Simulation summary

According to HSE06, BaIn2Ga2 intermetallic [I4/mmm] (at 4 GPa) has a mean density of states in a window of roughly ±0.2 eV centred on E_F of 0.185 states/eV per atom.
According to MACE-MPA-0 (machine-learned potential), Ta3Pd intermetallic [Pm-3n] has a ΔE_f of -0.2 eV/atom.
At the HSE06 level, Y4MgZn intermetallic [P4/mmm] shows a volume of 28 Å3/atom.
According to SCAN, Ba2FeSbO6 [Fm-3m] (remark: not the ground state; doubtful: it includes the strain energy of another functional's geometry) has a ΔE_f of -2.4 eV/atom.
At the PBEsol level, Ba2SrHf2O7 (barium strontium hafnium oxide) [I4/mmm] shows an electron effective mass of 0.50 m_e.
According to PBEsol, YCu3Al2 [Cmmm] has a longitudinal acoustic velocity (polycrystalline average) of 5.827 km/s, a S-wave velocity of the polycrystalline material of 3.325 km/s and a θ_D from elastic constants of 442.0 K.
At the rev-vdW-DF2 level, LaPdGa2Si (lanthanum palladium gallium silicide) [I4mm] shows a ΔE_f of -0.7 eV/atom.
At the LAK level, iron palladium [I41/amd] (+1% biaxial strain in the (001) plane) shows a calculated band-gap energy of 0.0 eV.
According to HSE06, Pb2HfZrO6 [P1] (at 3 GPa) has a lowest optical phonon frequency at Γ (imaginary shown as negative) of 14.05 1/cm.
According to r2SCAN, Ba2TaNbO6 (barium tantalum niobium oxide) [Fm-3m] has a crystallographic density D_x of 7.767 g/cm^3, an average nearest-neighbour interatomic distance of 2.209 Å, a lattice parameter along the a axis of 8.199 Å, a mean separation ⟨d⟩ between niobium and its 6 closest neighbors of 2.067 Å and a mean separation ⟨d⟩ between tantalum and its 6 closest neighbors of 2.033 Å.
At the rSCAN level, antifluorite distrontium silicide (-0.8% biaxial strain in the (001) plane) shows a calculated band-gap energy of 0.4 eV.
At the PBEsol level, Sr2Ga3Al4Si [P-4m2] (remark: without LO-TO splitting) shows an ω_max(Γ) of 336 1/cm.
At the rev-vdW-DF2+U level, CsCoO2 (cesium cobalt oxide) [P4/nmm] (remark: not the ground state; doubtful: it relaxed to a cell whose proportions differ from the given one's by over 8%) shows a volume of 17 Å3/atom.
At the LDA level, Zn4S2SeTe [R3m] shows a lowest optical phonon frequency at Γ (imaginary shown as negative) of 39.97 1/cm.
At the MACE-MPA-0 (machine-learned potential) level, PtCu2In [P4/mmm] shows a Voigt–Reuss–Hill shear modulus of 50.08 GPa, a Hill Young's modulus E_H of 133.9 GPa, a second-order elastic constant C11 of 185.6 GPa, a second-order elastic constant C12 of 126.3 GPa, a second-order elastic constant C13 of 109.8 GPa and a second-order elastic constant C33 of 175.0 GPa.
At the MACE-MPA-0 (machine-learned potential) level, MgYSc2O (magnesium yttrium scandium oxide) [P4/mmm] shows a second-order elastic constant C44 of 59.84 GPa, an isotropic Poisson ratio (VRH) of 0.270, a longitudinal acoustic velocity (polycrystalline average) of 6.328 km/s, a S-wave velocity of the polycrystalline material of 3.551 km/s and a θ_D from elastic constants of 434.1 K.
At the r2SCAN level, InGaTe2 (indium gallium telluride) [I4/mcm] (remark: doubtful: differences from other cells or methods may come from unequal k-meshes, smearings or other settings; without LO-TO splitting) shows an ω_max(Γ) of 229 1/cm.
At the PBEsol level, LaGa2 [P6/mmm] shows a ΔE_f of -0.7 eV/atom. As measured, it has a formation enthalpy of -207.6 kJ/mol (298 K, direct synthesis calorimetry).
At the evGW0@r2SCAN level, SrIn2Se4 (strontium indium selenide) [I422] (on the lattice of CaIn2Se4) shows a calculated band-gap energy of 3.1 eV.
At the r2SCAN level, CaNi3ZnAl [P2/m] (-1% uniaxial strain along [100]) shows a maximum first-shell bond length around zinc of 2.597 Å and an average lateral strain of 0.290 %.
According to r2SCAN, GaBPSb [I212121] has a harmonic average of the effective mass of holes over crystal directions of 0.192 m_e.
At the vdW-DF3-opt1 level, CdHg3Se2STe [Cm] shows a volume of 30 Å3/atom.
At the HSE06 level, LaYMo2N6 (lanthanum yttrium molybdenum nitride) [Amm2] (-2.25% biaxial strain in the (010) plane, other dimensions held) shows a calculated smallest valence-to-conduction band gap at the same k-point of 1.779 eV.
According to LDA, Ti2MoWGe4Si4 [C222] has a mean density of states in a window of roughly ±0.4 eV centred on E_F of 0.382 states/eV per atom.
According to HSE03, Mg10GdY [C2/m] has a volume of 25 Å3/atom.
At the PBEsol on HSE06 bands with spin–orbit coupling level, GaBP2 [P-4m2] (-0.8% uniaxial strain along [100]) (remark: doubtful) shows a μ_e along the stress axis at 300 K of 1032 cm²/Vs, a one-third of the trace of the hole mobility tensor at 300 K of 797.5 cm²/Vs, a μ_p (∥ stress, 300 K) of 1462 cm²/Vs and an average μ_h normal to the stress axis at 300 K of 465.3 cm²/Vs.
At the PBEsol level, ZrCu2Zn intermetallic [Fm-3m] (remark: without LO-TO splitting) shows an ω_max(Γ) of 225 1/cm.
At the PBEsol level, MgTaCo2 intermetallic [P4/mmm] shows a ΔE_f of -0.1 eV/atom.
According to r2SCAN+rVV10, face-centered cubic metallic lead has a mean density of states in a window of roughly ±0.4 eV centred on E_F of 0.470 states/eV per atom.
According to r2SCAN, CaCdAl8O14 (calcium cadmium aluminum oxide) [C2] (-0.75% uniaxial strain along [010]) has an ε_s of 9.
According to r2SCAN+D3(BJ), δ-Sb2Te (+2% biaxial strain in the (0001) plane) (remark: without LO-TO splitting) has an ω_max(Γ) of 168 1/cm. In the lab, Sb2Te (P-3m1) shows a highest zone-centre phonon of 162 cm⁻¹ (film, Raman at room temperature).
According to HSE06, Zr3CdC (zirconium cadmium carbide) [Pm-3m] has a ΔE_f of -0.5 eV/atom.